crystal, symmetry, system, theory, remark, result, experiment
Ru2Si3, I4/mmm, -, HSE, -, volume 12.9 Å³/atom, Ru2Si3 (P-4c2): volume = 13.47 Å³/atom (diffraction)
Y2TaNbO8, C2, -, LDA, -, volume 11.6 Å³/atom, -
Sn3NiN, Cmcm, -, PET-OMat-S (machine-learned potential), without LO-TO splitting, highest zone-center phonon frequency 281 cm-1, -
Ta7Mo, P4/mmm, -, PET-OMat-S (machine-learned potential), -, volume 17.9 Å³/atom, -
K2RbTlI4, P2/m, -, TASK, -, mean electron effective mass 0.79 m_e, -
hexagonal Co3N, -, +1.5% uniaxial strain along [0001], rMGGAC, -, net magnetic moment 0.97 μB/atom, -
WMoPt2, P4/mmm, -, PET-OMat-S (machine-learned potential), -, shear modulus (Hill average) 138.3 GPa; Young's modulus (Hill average) 354.4 GPa; elastic constant C11 515.5 GPa; elastic constant C12 92.23 GPa; elastic constant C13 195.4 GPa; elastic constant C33 435.2 GPa, -
Sc2Mn2RuSn, C2/m, -, r²SCAN, -, mean distance from Mn to its 8 nearest neighbours 2.828 Å, -
Ga3Al3P5As, P3m1, -, WC, -, theoretical band gap 1.20 eV, -
ScMnGe, P-62m, -, HSE, -, net magnetic moment 1.30 μB/atom, -
NbPt, Amm2, -, MACE-MPA-0 (machine-learned potential), -, shear modulus (Hill average) 69.26 GPa; Young's modulus (Hill average) 187.1 GPa; Poisson's ratio (Hill average) 0.351; longitudinal speed of sound in a polycrystal 4.609 km/s; transverse speed of sound in a polycrystal 2.210 km/s; elastic Debye temperature 288.5 K, -
BaTe3, Cmcm, -, r²SCAN, -, density 5.173 g/cm³; mean distance to the nearest neighbour 2.957 Å; lattice constant a 9.423 Å; lattice constant b 11.21 Å; lattice constant c 6.322 Å; mean distance from the Te site to its first shell of neighbours 2.756 Å, -
Rb2Mg3GeP4, C222, -, GGA-PBEsol, -, bulk modulus 26 GPa, -
SnGe2Sb2Te6, R3m, at 6 GPa, MS-PBEl, -, density of states within about 0.4 eV of the Fermi level 0.287 states/eV per atom, -
Nb2B, R-3m, -, GGA-PBEsol, -, formation energy -0.26 eV/atom, -
Cs2LaBiS4, P2/m, -, PET-OMat-S (machine-learned potential), -, shear modulus (Hill average) 20.57 GPa; Young's modulus (Hill average) 51.84 GPa; Poisson's ratio (Hill average) 0.260; longitudinal speed of sound in a polycrystal 3.638 km/s; transverse speed of sound in a polycrystal 2.072 km/s; elastic Debye temperature 215.7 K, -